K2Cu8S7 in P3m1 was studied in DFT (r2SCAN), where its net magnetic moment μ equals 0.00 Bohr magnetons per atom.

OsO2 in P2_1 was studied in DFT (PBEsol), where its volume equals 10.3 Å³ per atom. Experiment gives OsO2 (P42/mnm) a volume of 10.75 Å³/atom (diffraction).

Within DFT (r2SCAN), Ga2SnBi2 in R-3m is found to have a D_calc of 6.83 g/cc, an E_compound − E_competing phases of 19 meV atom⁻¹, an E_coh of 2.70 eV/atom and a density of states at the Fermi level of 0.12 per eV per atom.

Within DFT (r2SCAN), LuBO3 in P21/c is found to have a ΔE_f of -3.18 eV/atom.

Within r2SCANh, K2NaGaH6 in Fm-3m is found to have a calculated direct gap E_g^dir of 2.58 eV, a D_calc of 2.26 g/cc and an E_compound − E_competing phases of 51 meV atom⁻¹.

Within r2SCAN+rVV10, Tl3GaTe4 in I-42m is found to have a D_calc of 7.75 g/cc, an E_compound − E_competing phases of 12 meV atom⁻¹ and an E_coh of 2.86 eV/atom.

Mn2C6SbBr in P3m1 was studied in r2SCAN+rVV10, where its ΔE_f equals -0.07 eV/atom.

Within DFT (r2SCAN), Li2PdGe2 in I41/amd is found to have a volume of 15.8 Å³ per atom.

ordered KTa0.5Nb0.5Se3 in Cm was studied in r2SCAN+rVV10, where its Se p contribution to the DOS at the Fermi level equals 71 %.

ZrNiAl-type ScRuSi was studied in DFT (r2SCAN), where its calculated E_g equals 0.00 eV. Experiment gives ScRuSi (Pnma) a band gap of 0 eV (a metal, no gap).

Y2WOs3 in P6_3/mmc was studied in DFT (PBE), where its D_calc equals 13.90 g/cc, its E_coh equals 7.26 eV/atom and its density of states at the Fermi level equals 1.12 per eV per atom.

NiCr2S4 in C2/m was studied in DFT (r2SCAN), where its volume equals 16.3 Å³ per atom.

Within DFT (r2SCAN), cubic double perovskite Pb2MgWO6 is found to have a r2SCAN high-frequency relative permittivity of 5.95.

VO in Fm-3m was studied in PBE+U, where its ΔE_f equals -2.07 eV/atom. Measurements on VO (NaCl type, Fm-3m) find a formation enthalpy of -431 kJ/mol, or -2.23 eV/atom.

Ta3Fe2Si3 in P6_3/mcm was studied in DFT (PBE), where its calculated E_g equals 0.00 eV.

Within DFT (r2SCAN), CrWSi4N8 in Pm is found to have a ΔE_f of -1.04 eV/atom.

Within DFT (r2SCAN), LaCuF6 in R-3m is found to have a compression modulus of 115 GPa.

Within DFT (r2SCAN), RbAgPO4 in P2/c is found to have a volume of 17.4 Å³ per atom.

Within r2SCAN+rVV10, InAlBr4 in I41/a is found to have a ΔE_f of -1.10 eV/atom.

Within DFT (r2SCAN), HfO2 in P4_2/m is found to have a net magnetic moment μ of 0.00 Bohr magnetons per atom.

Within hybrid DFT (HSE06), Cr2OCl2 in Fddd is found to have a volume of 19.3 Å³ per atom.

Within HSE06 with spin-orbit coupling, ordered Ga0.25Al0.75As in P-4m2 is found to have a calculated E_g of 1.95 eV. Measurements on Ga0.25Al0.75As (alloy, F-43m) find a band gap of 2.0 eV (300 K, indirect, Schottky barrier photoresponse).

CeMn2Co3P3 in Cmcm was studied in DFT (PBE), where its ΔE_f equals -0.75 eV/atom.

Within DFT (r2SCAN), CaWMoO7 in P1 is found to have a volume of 13.2 Å³ per atom.